First-principles data

formula, symmetry, system, method, remark, calculated minimum vertical gap between the valence and conduction bands [eV], experiment
zinc-blende boron phosphide, "F-43m, cubic", -, revPBE+D3, -, 3.46, "BP (F-43m): smallest direct gap 4.25 eV (film, photo- and electroreflectance)"
monoclinic InCsTe2, "C2/c, monoclinic", -, B3LYP, -, 2.32, -
triclinic SnAu2K2S4, "P-1, triclinic", using the r2SCAN-rVV10 relaxed structure, B3LYP, -, 3.22, -
α-Sn2Hg3K2S8, -, using the r2SCAN-rVV10 relaxed structure, DD-RSH-CAM with spin-orbit coupling, -, 3.56, -
defect chalcopyrite zinc thiogallate, -, single point on the r2SCAN geometry, "G0W0 from r2SCAN, plus r2SCAN's shift by spin-orbit coupling", -, 3.96, -
AgCd2GaS4, Pmn21, -, optB86b-vdW, -, 1.00, "band gap 2.28 eV (single crystal, 297 K, optical absorption edge)"
cubic beryllium telluride (BeTe), "F-43m, cubic", -, r2SCAN+D4, -, 4.03, smallest direct gap 4.1 eV (298 K)
orthorhombic thulium orthoferrite (TmFeO3), "Pnma, orthorhombic", -, B3LYP, 4f levels left out, 3.55, -